crystal  symmetry  system  theory  remark  result  observed
TaSTe  -  2D form, biaxial in-plane strain ε = +4%  GGA-PBE  -  mean NN distance 2.617 Å; height difference Δz between the highest and lowest atoms 3.208 Å; minimum first-shell coordination distance d_min of Ta 2.507 Å; maximum first-shell bond length around tantalum 2.507 Å  -
ordered HgSe0.5Te0.5  No. 156  -  PET-OMat-S+D3(BJ) (machine-learned potential)  -  ΔEf -0.1 eV per atom  -
Pt7PdGeSi7  No. 6  -  GGA-PBE  -  DOS near EF (about ±0.4 eV) 0.247 states/eV per atom  -
Rb4GaVF12  No. 164  -  GGA-PBEsol  doubtful  average high-frequency dielectric constant 2.272  -
ordered Zr0.5Ti0.5Si  No. 31  -0.5% isotropic strain within the (001) plane  PET-OMat-S (machine-learned potential)  -  mean atomic volume 16 Å^3/atom  -
Fe3Al2O6  No. 58  -  r2SCAN meta-GGA  -  highest spin moment of any atom 3.630 μB  -
Ni3AgCu2Bi2  No. 25  uniaxially strained by -2.4% along [010]  GGA-PBE  -  mean atomic volume 16 Å^3/atom  -
ordered Hf0.8Zr0.2Se2  No. 164  +1.2% isotropic strain within the (0001) plane  PBE+D3(BJ)  doubtful: the gap is so narrow that the bands may be inverted  hole effective mass (harmonic mean over directions) 0.394 m₀  -
Nb2CrSi6  No. 21  -  PET-OMat-S (machine-learned potential)  -  G_Hill 121.1 GPa; polycrystalline Young's modulus (Hill) 295.8 GPa  -
SiO2  No. 181  +1.6% isotropic strain within the (0001) plane  PET-MAD-S 1.6 (machine-learned potential)  -  mean atomic volume 14 Å^3/atom  unstrained SiO2 (P6222): volume = 13.23 Å³/atom (diffraction)
W3Ta3PtAg  No. 47  -2.25% isotropic strain within the (001) plane  GGA-PBEsol  -  DOS near EF (about ±0.2 eV) 0.802 states/eV per atom; total energy per atom referenced to zero strain 20.68 meV atom⁻¹; average in-plane stress (σxx + σyy)/2 (tensile > 0) -9.401 GPa  -
GeSi7C8  P3m1  -  revPBE  -  hole effective mass (harmonic mean over directions) 0.623 m₀  -
ordered SnS1.25Se0.75  No. 8  uniaxially strained by -2.4% along [010]  GGA-PBEsol  -  maximum first-shell bond length around selenium 2.696 Å; mean ε_trans 0.525 %  -
alpha-HgS  -  -  LDA (VWN)  -  hole effective mass (harmonic mean over directions) 0.853 m₀  -
Sb2S3  -  2D form, biaxial in-plane strain ε = -1.5%  optB88-vdW  -  calculated energy gap 1.3 eV  -
half-Heusler MnPtSn  F-43m  -1% biaxial strain in the (111) plane  GGA-PBEsol  -  magnetic moment per atom 1.2 μB per atom  unstrained MnPtSn (C1b, F-43m): saturation moment per atom = 1.14 μB
CuAgNiGa  No. 216  -  GGA-PBE  -  ΔEf 0.0 eV per atom  -
wurtzite GaN  No. 186  -  GW (G0W0@PBEsol)  -  calculated energy gap 2.8 eV  band gap = 3.4 eV (bulk)
Co3NiCu3Zn  No. 187  under 2 GPa  r2SCAN meta-GGA  -  DOS near EF (about ±0.2 eV) 0.661 states/eV per atom; degree of spin polarisation around EF -50.71 %; highest spin moment of any atom 1.793 μB  -
ordered In0.75Ga0.25Te0.5Se0.5  No. 22  +0.75% isotropic strain within the (010) plane  GGA-PBE  -  maximum first-shell bond length around indium 3.571 Å; out-of-plane strain ε⊥ for the (010) orientation -0.494 %  -
CuGa4  No. 229  -  r2SCAN meta-GGA  -  mean atomic volume 18 Å^3/atom  -
Co2NiCu3  No. 164  -  GGA-PBE  -  magnetic moment per atom 0.6 μB per atom  -
Hf4AlN3  No. 194  -  MACE-MPA-0 (machine-learned potential)  -  mean atomic volume 14 Å^3/atom  -
ordered Mg1.5Cd0.5Sn0.5Si0.5O4  No. 160  -  GGA-PBEsol  -  calculated energy gap 1.9 eV  -